Simulation summary

| Compound | Symmetry | Case | experiment | Method | Remark | Result |
|---|---|---|---|---|---|---|
| Nb3TiC2As2 | P3m1 | - | - | DFT-HSE06 | - | density of states within about 0.4 eV of the Fermi energy 0.240 states/eV per atom |
| WSb2S | C2/m | (110) surface, 6.3 Å film | - | DFT-PBEsol | - | work function φ 4.44 eV |
| K3H2F | Immm | (100) surface, 5.8 Å film | - | DFT-HSE06 | - | surface energy γ 0.36 J/m² |
| (10-11) ε-Fe3Ge surface | - | 15.1 Å thin film | - | optPBE-vdW | - | work function φ 4.48 eV |
| AlGaPt2Sr | I-4m2 | Cu substituting for Pt, on 1 of 10 sublattice sites | - | DFT-HSE06 | - | substitution energy E_sub 1.89 eV |
| Ga8ZnRu3Sc3 | R3m | dopants on nearby sites | - | DFT-r2SCAN | - | density of states within about 0.4 eV of the Fermi energy 0.358 states/eV per atom |
| Mg4Rh8Al3Si | Pm-3m | - | - | DFT-r2SCAN | doubtful | density of states within about 0.4 eV of the Fermi energy 0.247 states/eV per atom; mixing enthalpy with respect to Fm-3m MgRh2Si and Fm-3m MgRh2Al -27.93 meV per atom |
| CaFe3O4 | Pm-3m | - | - | DFT-r2SCAN | - | largest local magnetic moment (spin contribution) 3.628 Bohr magnetons |
| In8Te4Se3S | P3m1 | neutral native S interstitial, relative to the pure elements, supercell of 48 atoms | - | r2SCAN+D3(BJ) | doubtful: it includes the strain energy of another functional's geometry | defect formation enthalpy ΔHf -0.31 eV |
| GaMo2TiC2 | P6_3/mmc | neutral antisite Ga on the C sublattice, relative to the pure elements, supercell of 48 atoms | - | PET-MAD-S 1.6 (machine-learned potential) | - | defect formation enthalpy ΔHf 4.11 eV |
| La3YBiSb3 | Amm2 | - | - | DFT-r2SCAN | - | density of states within about 0.4 eV of the Fermi energy 0.124 states/eV per atom; mixing enthalpy with respect to Cmmm La3YSb4 and Cmmm La3YBi4 0.004 meV per atom |
| MoCoP2 | P6_3/mmc | - | - | DFT-r2SCAN | - | length of lattice vector a 3.294 Å; unit cell dimension c 11.11 Å; mass per unit volume 6.897 g cm⁻³; mean NN distance 2.305 Å; shortest interatomic distance 2.251 Å |
| IrPTe | P2_1/c | - | - | TPSS | - | electron effective mass 0.83 mₑ |
| Ba2ZrRuO6 | I4/mmm | H substituting for O, 1 in 18 | - | SevenNet-0 (machine-learned potential) | - | substitution energy E_sub 3.52 eV |
| Ta2Rh3 | Fdd2 | - | - | PET-OMat-S (machine-learned potential) | - | polycrystalline shear modulus in the Voigt-Reuss-Hill approximation 64.12 GPa; polycrystalline Young's modulus (Hill) 176.1 GPa; Poisson's ratio (Voigt–Reuss–Hill average) 0.373; longitudinal wave velocity of the polycrystalline aggregate 4.728 km s⁻¹; isotropic aggregate VS 2.128 km s⁻¹; Debye characteristic temperature from elastic data 285.2 K |
| GaS | R-3m | - | GaS (3-layer polytype, R-3m): band gap = 2.55 eV (film, room-temperature photoluminescence) | vdW-DF2 | - | computed largest gap near EF 1.569 eV; computed energy of the lowest unoccupied state relative to the highest occupied state 1.569 eV |
| InMn | P4/mmm | - | - | PBEsol+DMFT | - | largest long-lived d-shell local moment in the paramagnetic state 3.164 Bohr magnetons; largest instantaneous d-shell moment m_inst 3.385 Bohr magnetons |
| Ru3LaBa4O12 | R-3m | Mo substituting for Ru (site 1 of 2), on 1 of 6 sublattice sites | - | DFT-r2SCAN | not the ground state | length of lattice vector a 5.952 Å; unit cell dimension c 29.87 Å; mean dopant–neighbour distance over the 6 closest atoms 1.971 Å; relative change in mean atomic volume 0.534 % |
| BaPd4Bi2 | P42/mnm | neutral Pd-on-Ba antisite, 28-atom cell | - | DFT-PBEsol | - | density of states within about 0.4 eV of the Fermi energy 0.576 states/eV per atom |
| Ga3AlP3As | Pmm2 | neutral As vacancy, 32-atom cell | - | DFT-HSE06 | - | computed largest gap near EF 0.744 eV; computed energy of the lowest unoccupied state relative to the highest occupied state 0.000 eV |
| Ga2In2As3Sb | Fmm2 | Si substituting for Sb, on 1 of 4 sublattice sites | - | DFT-r2SCAN | - | length of lattice vector a 8.368 Å; lattice parameter b 8.442 Å; unit cell dimension c 12.04 Å; mean dopant–neighbour distance over the 4 closest atoms 2.495 Å; relative change in mean atomic volume -1.660 % |
| Y4AsTe3 | I4/mmm | (100) surface, 9.0 Å film | - | DFT-r2SCAN | - | work function φ 2.80 eV |
| (10-10) In5NiY3 surface | P-62m | 12.8 Å thin film | - | HSEsol | - | computed VBM–CBM gap 0.00 eV |
| MgPbSnSe3 | P3m1 | - | - | DFT-r2SCAN | - | electron effective mass 0.26 mₑ |